Within r2SCAN, PbLiNaK$_2$O$_4$ in Cm, monoclinic is found to have a mean electron effective mass of 0.44 m_e.
CdBa$_2$As$_2$ in Ibam, orthorhombic was studied in PET-OMAD-S (machine-learned potential), where its formation energy equals -0.90 eV/atom.
Within r2SCAN, Pt$_2$TiSi$_6$ in P$\bar{3}$m1, trigonal (lattice parameters set to TiNi$_2$Si$_6$ values) is found to have a calculated band gap of 0.00 eV.
ZnNiCo$_2$Mg$_4$ in R$\bar{3}$m, rhombohedral was studied in r2SCAN, where its density of states within about 0.2 eV of the Fermi level equals 0.493 states/eV per atom, its spin polarisation near the Fermi level equals -35.85 %, its shear modulus (Hill average) equals 45.50 GPa, its Young's modulus (Hill average) equals 111.7 GPa, its elastic constant C11 equals 145.9 GPa and its elastic constant C12 equals 38.38 GPa.
PtSnTiSe$_6$ in P312, trigonal was studied in B3LYP, where its calculated band gap equals 1.21 eV.
Within HLE16, In$_2$Al$_3$AuSe$_8$ in P$\bar{4}$, tetragonal (lattice parameters set to AgAl$_3$In$_2$Se$_8$ values) is found to have a hole mass (harmonic mean over directions) of 1.345 m_e and a median energy of the optical transitions of 5.723 eV.
NiMo$_8$ in I4/mmm, tetragonal (lattice parameters set to V$_8$Ni values) was studied in PBEsol, where its density of states within about 0.2 eV of the Fermi level equals 0.952 states/eV per atom.
NiCoB in Aem2, orthorhombic ((100)-plane biaxial strain: +0.75%) was studied in PBEsol, where its longest distance from B to its first shell of neighbours equals 2.136 Å and its strain normal to the (100) plane equals -0.662 %.
ordered PtSe$_{0.125}$S$_{0.875}$ in P1, triclinic (uniaxial strain ∥ [010]: -1.6%) was studied in r2SCAN, where its volume equals 17.4 Å³/atom.
C10H15N3O8 in P1 was studied in SevenNet-l3i5+D3(BJ) (machine-learned potential), where its volume equals 8.5 Å³/atom. In the lab, it shows a volume of 8.78 Å³/atom (291 K, diffraction).
K$_3$BrI$_2$ in Imm2, orthorhombic was studied in PBEsol, where its mean electron effective mass equals 0.46 m_e.
CoAgCs$_2$Cl$_6$ in P$\bar{3}$m1, trigonal (lattice parameters set to Rb$_2$AgCoCl$_6$ values) was studied in B3LYP, where its calculated band gap equals 2.75 eV.
Within LDA, C6H8Ga2O4 in P-1 is found to have a calculated smallest direct gap of 3.414 eV.
Within HSE06, RuCuC5N6O in I4mm is found to have a net magnetic moment of 0.07 μB/atom.
AgRb$_2$AsF$_6$ in Fm$\bar{3}$m, cubic was studied in PBEsol, where its formation energy equals -2.14 eV/atom.
Zn$_3$Mg$_3$Se$_5$Te in P3m1, trigonal was studied in SCAN (remark: doubtful: it includes the strain energy of another functional's geometry), where its formation energy equals -1.03 eV/atom.